Experimentally, Fe2TiO4 (Fd-3m) has a saturation moment per atom of 0.029 μB (ulvöspinel, in a saturating field, approximate; weak net moment of a nominal antiferromagnet).
Q: What does r²SCAN+rVV10 give for Fe2TiO4 in Fd-3m?
A: The net moment is 1.1 μB per atom.

As measured, unstrained Ca2Ta2O7 (Fd-3m) has a volume of 12.67 Å³/atom (diffraction).
Q: What does PET-MAD-S 1.6 (machine-learned potential) give for Ca2Ta2O7 in Fd-3m (+1.6% uniaxial strain along [111])?
A: The volume is 13 Å³ per atom.

Task: estimate the DFT-r2SCAN result for Cd₃Cu₂LiMg₂ in #21.
Answer: density 6.259 g/cm³, mean distance to the nearest neighbour 2.865 Å, lattice constant a 5.767 Å, lattice constant b 8.267 Å, lattice constant c 5.787 Å and mean distance from the Li site to its 12 nearest neighbours 2.893 Å

Task: estimate the MACE-MPA-0 (machine-learned potential) result for Ca2PdAu3Al2 in P3m1.
Answer: volume 21 Å³ per atom

Q: What does DFT-r2SCAN give for Mg₄Sb₃SnSr₄ in #6?
A: The mean distance from the Sb site to its first shell of neighbours is 3.234 Å.

Q: What does DFT-PBEsol give for PoZr in #194?
A: The density of states within about 0.2 eV of the Fermi level is 0.329 states/eV per atom.

Q: What does PET-MAD-S 1.6 (machine-learned potential) give for Hf2V2C3N in R-3m?
A: The energy of formation is -1.1 eV per atom.

In the lab, Ge3Bi2Te6 (R-3m) at ambient pressure shows a band gap of 0.24 eV (0 K, intrinsic conductivity against temperature).
Q: What does v2-sregTM give for Ge3Bi2Te6 in R3m (at 0.5 GPa)?
A: The calculated band gap is 0.0 eV.

Q: What does rVV10 give for Sn3Ge in I-42d (on the lattice of Sn3Pb)?
A: The density of states within about 0.2 eV of the Fermi level is 0.604 states/eV per atom.

Task: estimate the SOGGA11 result for InBP2 in P3m1.
Answer: density of states within about 0.2 eV of the Fermi level 0.239 states/eV per atom

Task: estimate the SG4 result for RuSn8 in P-62m.
Answer: density of states within about 0.2 eV of the Fermi level 0.529 states/eV per atom

Task: estimate the DFT-PBEsol result for Hf3NbFe4 in P4/mmm.
Answer: bulk modulus 194 GPa

Q: What does DFT-r2SCAN give for MnRhZn6 in Fm-3m?
A: The volume is 14 Å³ per atom.

Q: What does PET-OMat-S (machine-learned potential) give for CuIr₃Si₄Ti₂ in #115?
A: The bulk modulus is 177 GPa.

Q: What does DFT (LDA) give for cubic perovskite BaNbO₃ in #221?
A: The density of states within about 0.2 eV of the Fermi level is 0.238 states/eV per atom, the shear modulus (Hill average) is 105.2 GPa, the Young's modulus (Hill average) is 268.9 GPa, the elastic constant C11 is 388.6 GPa, the elastic constant C12 is 107.8 GPa and the elastic constant C44 is 86.66 GPa.

Task: estimate the DFT (LDA) result for Br₂HTl in #140.
Answer: mean electron mass 0.30 electron masses

Q: What does HISS give for GeNiTm in #194 (on the lattice of TmAuGe)?
A: The calculated band gap is 0.0 eV.

Q: What does HLE17 give for CdI₄Nb in #12 (+1.5% shear strain between [001] and [010])?
A: The density of states within about 0.2 eV of the Fermi level is 0.924 states/eV per atom.

Q: What does DFT-r2SCAN give for MnCr2TiSe6 in R3?
A: The net moment is 0.1 μB per atom.

Q: What does r²SCAN+rVV10 give for GeIr₄Si in #31 (on the lattice of Co4SiGe)?
A: The density of states within about 0.4 eV of the Fermi level is 0.327 states/eV per atom.

Task: estimate the HSE06+D3(BJ) result for InTeBr in C2/m.
Answer: calculated band gap 1.6 eV

Task: estimate the TM result for C₂H₄P₄ in #9 (remark: doubtful: it includes the strain energy of another functional's geometry).
Answer: energy of formation 0.1 eV per atom

Q: What does SevenNet-0 (machine-learned potential) give for Au₂Ge₇La₄Ni₆Si in #121?
A: The volume is 18 Å³ per atom.

Q: What does SCAN give for MoN₄Zr₄ in #87?
A: The energy of formation is -1.6 eV per atom.